Computed values

Y2ScGaN4 (Pmmm) by DFT-PBEsol -> lowest Γ-point phonon frequency excluding acoustic modes (imaginary reported as negative) -220.1 cm^-1
NaLiTa2S4 (P-3m1), -1.5% biaxial strain in the (0001) plane by mBEEF -> calculated direct gap Eg,dir 1.800 eV
hexagonal WC (P-6m2), (11-20)-plane biaxial strain: +1.5% by LDA (VWN) -> density of states N(E) averaged over approximately EF ± 0.2 eV 0.147 states/eV per atom
SrCO3 (R3m), +0.75% uniaxial deformation along [0001] by BEEF-vdW -> total energy per atom referenced to zero strain 0.018 meV per atom, σ_uniaxial (tensile > 0) 0.314 GPa
Zr4AlGe (I422) by DFT-PBEsol -> volume per atom 20 Å3/atom
Hg4STe3 (P3m1) by DFT-PBEsol -> polycrystalline shear modulus in the Voigt-Reuss-Hill approximation 12.99 GPa, polycrystalline Young's modulus (Hill) 35.48 GPa, stiffness matrix element C11 61.33 GPa, stiffness matrix element C12 37.94 GPa, stiffness matrix element C13 30.61 GPa, stiffness matrix element C33 75.73 GPa
Ba3Ti2S6 (I4/mmm), (001)-plane biaxial strain: +1% by MACE-MPA-0 (machine-learned potential) -> volume per atom 26 Å3/atom
YZn2Ge (P4/mmm), (001)-plane biaxial strain: +1.6% by DFT-r2SCAN -> cell parameter a 4.187 Å, c-axis lattice parameter 4.348 Å, density ρ 6.368 g/cm3, mean distance to the closest neighbouring atom 2.960 Å, shortest Ge–neighbor distance in the first coordination shell 2.960 Å, d_max from Ge to its first coordination shell 3.018 Å
La2RhPtGa6 (Amm2) by DFT-HSE06 -> calculated energy gap 0.0 eV
ordered Rb2Se0.5Te0.5 (P4/mmm) by PET-MAD-S 1.6 (machine-learned potential) -> lowest Γ-point phonon frequency excluding acoustic modes (imaginary reported as negative) 50.74 cm^-1, directionally averaged lattice thermal conductivity κL at room temperature 1.524 W/(m·K), in-plane (⊥ c) lattice thermal conductivity at room temperature 1.596 W/(m·K), c-axis lattice thermal conductivity at room temperature 1.378 W/(m·K), average lattice thermal conductivity of the isotopically pure crystal at room temperature 1.530 W/(m·K)
Fe2Co2PtNi (P4/mmm) by DFT-PBEsol -> net spin moment 1.7 μB/atom
ordered Ga0.8Al0.2N (I-4) by optB86b-vdW (remark: doubtful: it includes the strain energy of another functional's geometry) -> ΔHf -0.8 eV per atom
hexagonal ZnTe (P63mc), (11-20)-plane biaxial strain: +1% by DFT-PBEsol -> lowest Γ-point phonon frequency excluding acoustic modes (imaginary reported as negative) 40.60 cm^-1
IrGaO4 (I41md) by DFT-HSE06 -> calculated energy gap 0.0 eV
CaMgZnAl (F-43m) by DFT-HSE06 (remark: without LO-TO splitting) -> ω_max(Γ) 253 cm^-1
Ga5As4Sb (I-4m2), on the lattice of In5As4Sb by AM05 -> calculated energy gap 0.0 eV
LiBSnO4 (I-4) by optPBE-vdW -> lowest Γ-point phonon frequency excluding acoustic modes (imaginary reported as negative) 193.2 cm^-1
CoNiCu (I4mm) by EAM (force field) -> incompressibility 157 GPa
BaTa2S6 (P-31m) by DFT-PBEsol -> lowest Γ-point phonon frequency excluding acoustic modes (imaginary reported as negative) -54.87 cm^-1, relative permittivity εr (electronic contribution, averaged over directions) 8.911, direction-averaged n(0) 2.985
TaMoAuPt (Pmmm), in the TaMoRhPt lattice by DFT-r2SCAN (remark: without LO-TO splitting) -> ω_max(Γ) 222 cm^-1
Ba3MoSe6 (C2/m) by PET-OMAD-S (machine-learned potential) -> lowest Γ-point phonon frequency excluding acoustic modes (imaginary reported as negative) -124.6 cm^-1
Hg3Te2Cl2 (I213) by DFT-HSE06 -> calculated energy gap 2.9 eV; vs measured: band gap = 2.6 eV
AgHg2InTe4 (I-42m) by PET-OMat-S+D3(BJ) (machine-learned potential) -> ΔHf -0.1 eV per atom
Zn5S2SeTe2 (Cm), (001)-plane biaxial strain: -1% by DFT-r2SCAN -> lowest Γ-point phonon frequency excluding acoustic modes (imaginary reported as negative) 51.21 cm^-1
ZrCoGe (P4/nmm) by BEEF-vdW -> volume per atom 16 Å3/atom
La3Ge (Pm-3m) by DFT-PBEsol -> density ρ 7.355 g/cm3, mean distance to the closest neighbouring atom 3.393 Å, cell parameter a 4.798 Å, mean bond length between the Ge site and its 12 nearest neighbours 3.393 Å
Li3AlGa2O6 (P-31m) by DFT-HSE06 -> calculated direct gap Eg,dir 6.724 eV, mh* (harmonic average over directions) 1.160 mₑ
LiTiIrSi (F-43m) by DFT-PBEsol (remark: doubtful) -> static relative permittivity 30
AgCdVSO3 (P1) by r2SCANh -> volume per atom 18 Å3/atom
Fe2CoSn (F-43m) by revTPSS -> density of states N(E) averaged over approximately EF ± 0.2 eV 0.682 states/eV per atom, average band velocity magnitude at EF 3.327 10⁵ m/s, spin polarisation of the electronic states near the Fermi level -25.88 %, max. atomic spin moment ms 2.697 μB
Lu3H3I2ClBr3 (Cm) by rVV10 -> lowest Γ-point phonon frequency excluding acoustic modes (imaginary reported as negative) 77.04 cm^-1
In3Al2P3Sb2 (R3m), shear strain of +0.75% between the [11-20] and [0001] directions by HSE12+SOC -> calculated energy gap 0.2 eV